Computed values

With DFT (r2SCAN), we obtain for the (100) face of Sr₂PtZn [P2₁/m, #11] (5.8 Å thick) an E_vac − E_F of 3.0 eV.
With DFT (PBEsol), we obtain for the (110) face of Co₂Pt [I4/mmm, #139] (3.7 Å thick) an E_vac − E_F of 5.2 eV.
Calculations on the (100) face of AuCuIn [I4mm, #107] (8.5 Å thick) with DFT (r2SCAN) yield a surface energy γ of 0.9 J m⁻².
With HISS, we obtain for the (11-20) surface of MgCdZn2Te4 [P3m1] (8.8 Å film) an E_vac − E_VBM of 6.3 eV.
Calculations on Pb₃TeSeBr₂ [P-1, #2] with rev-vdW-DF2 (remark: doubtful: it includes the strain energy of another functional's geometry) yield an energy relative to the composition-weighted average of Pb₃Te₂Br₂ and Pb₃Se₂Br₂ in their C2/m forms of 8.389 meV atom⁻¹.
With WC, we obtain for the (10-11) face of SrRu₂O₆ [P6₃/mcm, #193] (4.1 Å thick) (remark: doubtful: it includes the strain energy of another functional's geometry) a surface energy γ of 0.9 J m⁻².
With hybrid DFT (HSE06), we obtain for D019 WIr₃ a density of states within about 0.4 eV of the Fermi energy of 0.437 states/eV per atom.
Calculations on Y2Sc4As3Te3 [P-1] with hybrid DFT (HSE06) yield a V/N of 24 Å³ per atom.
With r2SCAN+rVV10, we obtain for Pt₂SSe₃ [Pm, #6] (remark: doubtful: the gap is so narrow that the bands may be crossed or inverted) a theoretical min. direct gap of 0.486 eV.
Calculations on the (001) face of Hf₂TiO₆ [P4₂/mnm, #136] (4.7 Å thick) with HLE17 yield an E_vac − E_VBM of 5.7 eV.
With MS0, we obtain for Ra₂CaSeO₆ [Fm-3m, #225] (remark: doubtful) a directionally averaged hole effective mass (harmonic mean) of 2.349 m₀.
Calculations on Cd₅HgS₃TeSe₂ [Cm, #8] with DFT-LDA (remark: doubtful: it includes the strain energy of another functional's geometry) yield an E_f of -0.5 eV/atom.
With DFT (r2SCAN), we obtain for Sc2TiB6 [P-31m] a density of states within about 0.4 eV of the Fermi energy of 0.255 states/eV per atom.
Calculations on a Cu substitutional on Pd (Cu_Pd) in half-Heusler DyPdBi (1-in-8 replacement) with DFT (PBEsol) yield a cell length a of 6.642 Å, an average of the 8 shortest interatomic distances from the doping site of 2.868 Å and a relative change in volume per atom of -0.272 %.
Calculations on Hf₂Nb₁₆C₁₅ [C2/m, #12] (mid pair) with DFT (PBEsol) yield a density of states within about 0.4 eV of the Fermi energy of 0.305 states/eV per atom and a defect pairing energy (negative when pairing is favourable) of 0.032 eV.
Calculations on a Cd substitutional on In (Cd_In) in CuIn₂Bi₂ [C2/c, #15] (1-in-12 replacement) with MACE-MPA-0 (machine-learned potential) yield an energy of substitution of 0.0 eV.
Calculations on the (100) face of Sn₂GeSiO₈ [Imm2, #44] (9.7 Å thick) with DFT (PBEsol) yield an E_vac − E_VBM of 7.3 eV.
Calculations on the (101) surface of Hf4AlP [P4/mcc] (6.1 Å film) with DFT (PBEsol) yield a surface energy γ of 2.1 J m⁻².
Calculations on Ru₅CoAl₆ [Cmmm, #65] with DFT (r2SCAN) yield a density of 7.745 g cm⁻³, an average nearest-neighbor distance ⟨d_NN⟩ of 2.543 Å, a cell length a of 4.183 Å, a lattice constant b of 12.55 Å, a c-axis length of 5.931 Å and an average distance from Ru to its 8 nearest neighbors of 2.568 Å.
With PET-OMat-S (machine-learned potential), we obtain for Sn substituting for Bi (site 2 of 2) in Bi3Se4 [R-3m] (1 in 12) (remark: doubtful: it includes the strain energy of another functional's geometry) an energy of substitution of -0.7 eV.
With r2SCAN+SOC, we obtain for a neutral Zn-on-Hf antisite (next to 8 Zn) in Hf4IrZn3 [Pmmm] (32-atom cell, from the pure elements) (remark: doubtful: it includes the strain energy of another functional's geometry) an E_f of 0.6 eV.
With hybrid DFT (HSE06), we obtain for RbCaBrI₂ [P2₁/m, #11] a theoretical largest energy gap near the Fermi level of 4.955 eV and a theoretical HOMO-LUMO energy gap ΔE_HL of 4.955 eV.
Calculations on MnNiSn [P6₃/mmc, #194] with DFT (r2SCAN) yield a V/N of 15 Å³ per atom.
With DFT-LDA, we obtain for BiInSe₃ [Pnma, #62] a theoretical energy band gap of 1.1 eV. Measurements on BiInSe3 (alloy, R-3m) find a band gap of 0.85 eV (film, optical).
With DFT (r2SCAN), we obtain for a neutral C vacancy (V_C) (site 3 of 4) in ZrTa₅C₆ [P2/m, #10] (24-site supercell) an average outward displacement of the defect's nearest neighbors of 0.061 Å and a largest atomic shift in the host crystal of 0.113 Å.
With HISS, we obtain for the (110) face of chalcopyrite MgSnSb₂ (6.9 Å thick) a theoretical min. direct gap of 0.873 eV.
Calculations on the (100) face of Ba₈Ca [I4/mmm, #139] (12.8 Å thick) with r2SCAN+SOC yield an E_vac − E_F of 2.3 eV.
With HSE03, we obtain for a Ca substitutional on Mg (Ca_Mg) (site 2 of 2) in clinoenstatite-type magnesium metagermanate (1-in-8 replacement) a theoretical largest energy gap near the Fermi level of 4.360 eV and a theoretical HOMO-LUMO energy gap ΔE_HL of 4.360 eV. Experimentally, undoped MgGeO3 (Pbca) has an optical gap of 5.68 eV (polycrystal, 295 K, diffuse reflectance).
Calculations on Ta3Nb2Mo2P7 [P3m1] with vdW-DF3-opt1 yield a density of states within about 0.4 eV of the Fermi energy of 0.345 states/eV per atom.
Calculations on a neutral Cu interstitial in LuCuZnAs2 [P3m1] (30-atom cell, from the pure elements) with DFT (PBEsol) yield an E_f of 1.3 eV.
With DFT (r2SCAN), we obtain for a neutral As vacancy in Ga3AlAs2Sb2 [Cmm2] (32-atom cell, from the pure elements) an E_f of 3.6 eV.
With PBEsol+DMFT, we obtain for a two-dimensional structure of VTe₃ [P2₁/m, #11] (layer number N = 1) a max. long-lived d moment (PM state) of 0.961 μB, a largest unscreened (instantaneous) d-shell local moment of 2.086 μB and a quasiparticle mass enhancement of 2.013.